First-principles data

## Ga5AlP4Sb2 (Pmm2, no. 25), biaxially strained by -1.5% in the (001) plane
r2SCAN results
V/N: 23 Å³/atom

## magnesium ruthenium germanide MgRu2Ge2 (I4/mmm, no. 139)
HISS results
V/N: 17 Å³/atom

## BaHfAs2O8 (C2/m, no. 12)
SevenNet-l3i5+D3(BJ) (machine-learned potential) results
V/N: 16 Å³/atom

## indium telluride In2Te (Cmcm, no. 63)
PBEsol results
V/N: 29 Å³/atom

## Cd2Si2PSbAs2 (C2), -1% uniaxial strain along [010]
r2SCAN0 results
V/N: 24 Å³/atom

## orthorhombic LaGaO3, biaxially strained by -0.75% in the (001) plane
PBEsol results
V/N: 12 Å³/atom
experimental value: unstrained LaGaO3 (Pnma): volume 11.78 Å³/atom (diffraction)

## hafnium vanadium silicide Hf3VSi2 (Cmmm, no. 65)
HSE06 results
V/N: 17 Å³/atom

## barium gallium aluminum selenide BaGaAlSe4 (P4/nbm, no. 125)
r2SCAN+D3(BJ)-ATM+SOC results
V/N: 29 Å³/atom

## yttrium sulfide Y2S3 (R-3c, no. 167)
GAM results
V/N: 26 Å³/atom
experimental value: Y2S3 (P21/m): volume 23.57 Å³/atom (293 K, diffraction)

## In2Al2SeTe3 (P3m1, no. 156)
r2SCAN+rVV10 results
V/N: 32 Å³/atom

## ZnHg3S3Te (Pmn21)
PET-OMat-S+D3(BJ) (machine-learned potential) results
V/N: 26 Å³/atom

## Zn4O3S (I-42m, no. 121)
r2SCAN+D3(BJ) results
V/N: 13 Å³/atom

## intermetallic VRu2Zn (P4/mmm, no. 123), at 16 GPa
PBEsol results
V/N: 12 Å³/atom

## ReIr5 (Cmmm)
r2SCAN results
V/N: 14 Å³/atom

## tantalum vanadium selenide Ta3V3Se4 (Amm2, no. 38)
vdW-DF3-opt1 results
V/N: 18 Å³/atom

## CuCNTe (R3m, no. 160)
PBEsol results
V/N: 23 Å³/atom

## potassium beryllium arsenide KBeAs (P-6m2, no. 187)
vdW-DF2 results
V/N: 24 Å³/atom

## LuScB2O6 (R-3)
r2SCAN results
V/N: 11 Å³/atom

## BaLaAl2O6 (Fm-3m)
LDA results
V/N: 11 Å³/atom

## cubic Laves phase NbCr2, uniaxial strain ∥ [001]: -0.8%
AM05 results
V/N: 13 Å³/atom
experimental value: unstrained NbCr2 (Fd-3m): volume 14.13 Å³/atom (diffraction)

## ScCu4Al (F-43m)
PBEsol results
V/N: 13 Å³/atom

## Zr3S3SeTe2 (P31m)
vdW-DF3-opt1 results
V/N: 25 Å³/atom

## calcium titanium tin oxide CaTiSnO5 (C2/c, no. 15)
r2SCAN+D3(BJ)-ATM results
V/N: 13 Å³/atom

## gallium aluminum phosphide GaAl2P3 (P3m1, no. 156), at 2 GPa
r2SCAN results
V/N: 20 Å³/atom

## D019 Mg3Y (P63/mmc)
PET-MAD-S 1.6 (machine-learned potential) results
V/N: 25 Å³/atom

## intermetallic MgNbZn2 (Fm-3m, no. 225)
TPSS results
V/N: 16 Å³/atom

## lanthanum lutetium oxide LaLuO3 (R-3, no. 148)
PBEsol results
V/N: 15 Å³/atom

## In2AlPAs2 (Cm, no. 8)
SevenNet-l3i5+D3(BJ) (machine-learned potential) results
V/N: 26 Å³/atom

## NaCa2PO (P4/mmm, no. 123)
PBEsol results
V/N: 19 Å³/atom

## D022 VNi3 (I4/mmm)
WC results
V/N: 11 Å³/atom
experimental value: volume 11.14 Å³/atom (diffraction)

## SbInS3 (R3c, no. 161)
LDA results
V/N: 23 Å³/atom

## intermetallic BaPt4Cd (F-43m, no. 216)
r2SCAN-L results
V/N: 20 Å³/atom